Simulation summary

When a neutral silicon vacancy (V(Si)) in trigonal BaSi₂ (periodic cell with 54 atoms) is calculated with r²SCAN+D4, the density of electronic states g(E) within roughly 0.4 eV on either side of the Fermi level is 0.320 states/eV per atom.
When SiC (phase not stated) is measured, the mean surface energy is 2.8 J/m² (ceramic). We ran MACE-MPA-0 (machine-learned potential) on a (100) slab of SiC in Pmma (7.5 Å slab) and found that its surface energy per unit area is 1.57 J/m².
When a sheet of HfSSe in P2₁/m (3-layer-thick film) is calculated with r²SCAN+D3(BJ), the E_vac − E_CBM is 5.04 eV.
We ran RPBE on CsK3Na4Se4 in P-43m and found that its m_e* is 0.30 m_e.
When a (112̄0) slab of In₂CTe in R3m (7.9 Å slab) is calculated with LDA (remark: doubtful: it includes the strain energy of another functional's geometry), the surface energy per unit area is 0.63 J/m².
We ran PBEsol on a (112̄0) slab of TiSiC₂ in P6₃mc (6.3 Å slab) and found that its surface energy per unit area is 2.00 J/m².
We ran PBEsol on the (110) surface of half-Heusler NiMnSb in F-43m (6.2 Å film) and found that its surface energy per unit area is 1.44 J/m².
When WPdSi in Fmm2 is calculated with PBE, the density of electronic states g(E) within roughly 0.4 eV on either side of the Fermi level is 0.833 states/eV per atom.
When Na₄MgAu in I422 is calculated with PBEsol, the unit cell dimension a is 7.846 Å and the cell parameter along the c axis is 5.402 Å.
When a neutral germanium vacancy (V(Ge)) (site 3 of 7) in ordered Sn₀.₁₂₅Ge₀.₈₇₅ in P3m1 (periodic cell with 32 atoms) is calculated with PBEsol (remark: doubtful), the total spin magnetic moment of the cell is 0.141 μB and the max. atomic spin moment m_s is 0.010 μB.
Experiment gives SnO2 (P42/mnm) a volume of 11.92 Å³/atom (diffraction). When rutile SnO2 in P42/mnm is calculated with PET-MAD-S 1.6+D3(BJ) (machine-learned potential), the volume per atom is 12.0 Å³ per atom.
We ran PBE on rock-salt AlAs and found that its density of electronic states g(E) within roughly 0.4 eV on either side of the Fermi level is 0.361 states/eV per atom.
We ran PBEsol on V₂AlC MAX phase in P6₃/mmc and found that its volume per atom is 11.7 Å³ per atom.
We ran PBE0@PBE on a sheet of α-TeI (2-layer-thick film) and found that its IP is 6.24 eV.
We ran PBEsol on TiTaRuCo in P4mm and found that its unit cell dimension a is 3.039 Å and its cell parameter along the c axis is 6.103 Å.
When the (100) surface of SnSi2CGe2 in Imm2 (5.6 Å film) is calculated with PBEsol, the electron work function is 4.78 eV.